According to vdW-DF3-opt2, lutetium monosilicide (LuSi) (space group Cmcm) has a volume per atom of 19.7 A^3/atom.
In the lab, Bi2S3 (Pnma) shows a volume of 25.11 Å³/atom (diffraction). According to r2SCAN+rVV10, bismuthinite (bismuth(III) sulfide) has a volume per atom of 25.1 A^3/atom.
Measurements on MnFe2O4 (Fd-3m) find a static permittivity of 9.3 (polycrystal, 298 K). At the PBE+U level, spinel MnFe2O4 (space group Fd-3m) shows a low-frequency dielectric constant of 20.0.
According to B3LYP, defect chalcopyrite zinc thiogallate has an enthalpy of formation of -0.89 eV per atom.
In experiments on CsPb2Br5 (I4/mcm), the bulk modulus is 11.5 GPa (tetragonal layered, high-pressure diffraction). At the PBE+D3, Reuss's bound, as under hydrostatic pressure level, tetragonal CsPb$_{2}$Br$_{5}$ shows a B$_{0}$ of 14 GPa.
Experiment gives Ba2ZnWO6 (Fm-3m) a volume of 13.37 Å³/atom (diffraction). At the B3LYP level, double perovskite barium zinc tungstate shows a volume per atom of 13.9 A^3/atom.
At the HSE06 level, lithium triniobate (LiNb$_{3}$O$_{8}$) (space group P2$_{1}$/c) shows an ε$_{∞}$ of 4.73.
Experimentally, Ru2Si3 (Pbcn) has a volume of 13.45 Å³/atom (diffraction). At the optB88-vdW level, orthorhombic ruthenium sesquisilicide shows a volume per atom of 14.1 A^3/atom.